Simulation summary

[HSE06 hybrid DFT] hexagonal diamond Si [P63/mmc]: calculated band gap Eg = 0.98 eV [experiment: band gap 1.2 eV (4-layer polytype, optical transmission)]
[PET-OMAD-S+D3(BJ) (machine-learned potential)] Bi2SbTe3 [P3m1, No. 156], biaxially strained by +2% in the (0001) plane: V/N = 31.2 Å³ per atom
[GGA-PBEsol] hcp Pd [P6_3/mmc, No. 194]: V/N = 14.6 Å³ per atom [experiment: Pd (Fm-3m): volume 14.75 Å³/atom (diffraction)]
[AM05] L12-ordered Fe3Pd, pressure: 3 GPa: calculated band gap Eg = 0.00 eV
[MACE-MPA-0 (machine-learned potential)] SnSi3CGe3 [Cm, No. 8], biaxially strained by -0.75% in the (001) plane: E_strain = 0.548 meV atom⁻¹, average of the two in-plane principal stresses (tension taken as positive) = -0.603 GPa
[PW91] AsAlO3 [R3m] (remark: doubtful: it includes the strain energy of another functional's geometry): ΔHf = -1.95 eV per atom
[r2SCAN meta-GGA] CrN [I4/mmm, No. 139]: V/N = 9.0 Å³ per atom [experiment: CrN (Fm-3m): volume 8.92 Å³/atom (diffraction)]
[GGA-PBEsol] AuNiPdSn [P3m1, No. 156], biaxially strained by -2% in the (11-20) plane: calculated band gap Eg = 0.00 eV
[GGA-PBE] Fe3Co5 [Pmm2, No. 25]: N(E) within ~0.2 eV of EF = 0.871 states/eV per atom, spin polarization near EF = -64.52 %, highest spin magnetic moment among all atomic sites = 2.750 Bohr magnetons
[HSE06@PBE] ordered Cd0.25Zn0.75O [Pm, No. 6], +2% axial strain in the [010] direction: calculated Eg (direct) = 1.979 eV [experiment: Cd0.25Zn0.75O (alloy, P63mc): band gap 2.46 eV (film, near-band-edge luminescence)]
[DFT-LDA] ordered MoS0.5Se1.5 [P-6m2, No. 187] (remark: doubtful: it includes the strain energy of another functional's geometry): ΔHf = -0.81 eV per atom
[PET-MAD-S 1.6 (machine-learned potential)] TiTaSi2 [Pmm2, No. 25]: minimum optical phonon frequency ω_min at the Γ point (imaginary modes negative) = 134.1 cm-1
[SevenNet-0 (machine-learned potential)] ordered Mg0.25Cd0.125Zn0.625O [R3m, No. 160], biaxially strained by -0.75% in the (0001) plane: V/N = 12.8 Å³ per atom
[r2SCAN meta-GGA] Hf3Ag [Pm-3m, No. 221]: V/N = 20.6 Å³ per atom
[PET-OMat-S (machine-learned potential)] ordered Hf0.5Ti0.5Si2 [Amm2, No. 38], biaxially strained by +3% in the (001) plane: E_strain = 23.29 meV atom⁻¹, average of the two in-plane principal stresses (tension taken as positive) = 7.669 GPa
[HSE06@PBE] ordered Si0.5Ge0.5 [I-4m2, No. 119], biaxially strained by -1.6% in the (001) plane: calculated band gap Eg = 0.89 eV [experiment: Si0.5Ge0.5 (alloy, amorphous): optical gap 1.43 eV (film, hydrogenated a-Si,Ge:H, about 50 at.% Ge, magnetron sputtered, Tauc plot)]
[revTPSS] rock-salt RbBr, pressure: 2 GPa: conduction-band effective mass = 0.37 m0
[GGA-PBE] Si5Ge4Sn [R3m], -1.6% biaxial strain in the (0001) plane: calculated band gap Eg = 0.00 eV
[GGA-PBE] K2CaZrO4 [F-43m, No. 216]: ΔHf = -2.28 eV per atom
[PET-OMat-S (machine-learned potential)] Pt3NiSi4 [Pm, No. 6] (remark: without LO-TO splitting): top zone-centre optical mode = 426 cm-1
[r2SCAN meta-GGA] LiCo3Pt4O12 [Im-3, No. 204]: magnetic moment = 0.13 μB per atom
[GGA-PBE] Sb2Se2Te, isolated sheet: lattice parameter along the a axis = 4.149 Å, mean nearest-neighbor separation = 2.930 Å, vertical height h between the lowest and highest atoms = 6.998 Å
[PET-OMAD-S (machine-learned potential)] NbW [Cmmm]: ΔHf = -0.02 eV per atom
[GGA-PBE] β-brass (CuZn): N(E) within ~0.2 eV of EF = 0.252 states/eV per atom, average Fermi velocity = 12.85 10⁵ m/s, polycrystalline shear modulus in the Voigt-Reuss-Hill approximation = 33.31 GPa, Young's modulus (Voigt–Reuss–Hill average) = 91.08 GPa, elastic tensor component C11 = 122.7 GPa, elastic tensor component C12 = 110.1 GPa [experiment: shear modulus 36.9 GPa (298 K, Hill average of single-crystal elastic constants, ultrasonic), C11 129 GPa (298 K, adiabatic), C12 109.1 GPa (beta-brass, single crystal, 298 K, ultrasonic pulsing); CuZn (bcc): Young's modulus 98.067 GPa (polycrystal)]